HSE06 predicts that orthorhombic CrSe2 (space group Cmcm) has a calculated VBM–CBM gap of 0.00 eV. When CrSe2 (1H (trigonal prismatic) monolayer, P63/mmc) is measured, the band gap is 0.75 eV (monolayer, film, nanostructure, scanning tunneling spectroscopy).

mBEEF gives orthorhombic Na4PdPtH4 (space group Cmmm) a ΔH_f of -0.35 eV/atom.

HSEsol predicts that tetragonal Ti2W2N3 (space group I4/mmm) has a calculated VBM–CBM gap of 0.00 eV.

rVV10 gives PbGe2SeTe2 (space group P3m1) a calculated VBM–CBM gap of 0.70 eV.

optB86b-vdW gives cubic Ti3W5 (space group Im-3m) a calculated VBM–CBM gap of 0.00 eV.

MS-PBEl predicts that trigonal MgZn2SeTe2 (space group P3m1) has a CBM effective mass of 0.13 m_0.

HSE06 gives cubic HfRuCoAl (space group F-43m) (remark: without LO-TO splitting) a maximum zone-center phonon frequency (no LO-TO splitting) of 297 cm-1.

r²SCAN predicts that PdAg5 (space group Cmmm) has a volume per atom of 16.8 Å³/atom.